First-principles data

InGaAl2P4 in P-4m2 (1 + 1 superlattice) was studied in GFN1-xTB (tight binding), where its volume equals 23 Å³ per atom.
Within PBE, Ca2SrMgSi2 in Pmc21 (1 + 1 superlattice) is found to have a volume of 27 Å³ per atom.
trigonal Ag2AlGaTe4 in P3m1 (SL with (m, n) = (1, 1)) was studied in LDA, where its volume equals 30 Å³ per atom.
Within PBEsol+D3(BJ), tetragonal AlGaP2 in P-4m2 (SL with (m, n) = (1, 1)) is found to have a volume of 20 Å³ per atom.
cubic SiGeO4 in F-43m (SL with (m, n) = (1, 1)) was studied in MACE-MPA-0 (machine-learned potential), where its volume equals 19 Å³ per atom.
Within r2SCAN, monoclinic HfZrTi2Si2Ge2 in Pm (SL with (m, n) = (2, 2)) is found to have a volume of 17 Å³ per atom.
monoclinic Pd2SnPtTe4 in Pm (SL with (m, n) = (1, 1)) was studied in PBEsol, where its volume equals 23 Å³ per atom.
Within PBE, orthorhombic MgSO4 in Cmcm is found to have a volume of 11 Å³ per atom. Measurements on MgSO4 (Cmcm) find a volume of 11.03 Å³/atom (300 K, diffraction).
Ga2AlInP4 in P222 (3 + 3 superlattice) was studied in PET-OMAD-S (machine-learned potential), where its volume equals 21 Å³ per atom.
Within PET-MAD-S 1.6 (machine-learned potential), In2GaAlAs4 in P-4m2 is found to have a volume of 26 Å³ per atom.
Within r2SCAN, orthorhombic TiZrGe in Cmcm is found to have a volume of 18 Å³ per atom.
rhombohedral B2NAs in R3m was studied in PET-OMat-S (machine-learned potential), where its volume equals 10 Å³ per atom.